Computed values

TiGeC2 (P63mc), -0.8% biaxial strain in the (0001) plane; LDA; computed smallest direct gap: 1.214 eV
Pt2Mo-type VNi2 (Immm); r2SCAN; volume: 11 Å³ per atom; vs experimental value: volume 11.57 Å³/atom (diffraction)
CrNbN2 (P4/mmm); MACE-MPA-0 (machine-learned potential); volume: 10 Å³ per atom
Pb2HfTiO6 (P4mm); r2SCAN; formation energy: -2.7 eV per atom
Ni3SSe2 (Cmcm); r2SCAN; formation energy: -0.2 eV per atom
Zn2SSe (R3m), +2.4% uniaxial deformation along [0001], cell otherwise fixed; PBEsol (remark: without LO-TO splitting); highest zone-center phonon: 285 cm⁻¹
SnPtS4 (P-3m1); optB88-vdW; volume: 21 Å³ per atom
Mg2SnSiN4 (I-4), +2% biaxial strain in the (001) plane; PBEsol; strain normal to the (001) plane: -2.940 %
β-zirconium nitride iodide, -1.5% isotropic strain within the (0001) plane; LDA; computed smallest direct gap: 1.602 eV
Ca3Ag3P2As (P-6); PET-OMat-S (machine-learned potential); bulk modulus: 64 GPa
CaMg2Bi2 (P-3m1), +0.5% isotropic strain within the (0001) plane; PBE+D3(BJ); electron effective mass: 0.05 electron masses
Pt2Ni2GeSi3 (Pm), [100] axis strained uniaxially by +2%; rSCAN; density of states within about 0.2 eV of the Fermi level: 0.241 states/eV per atom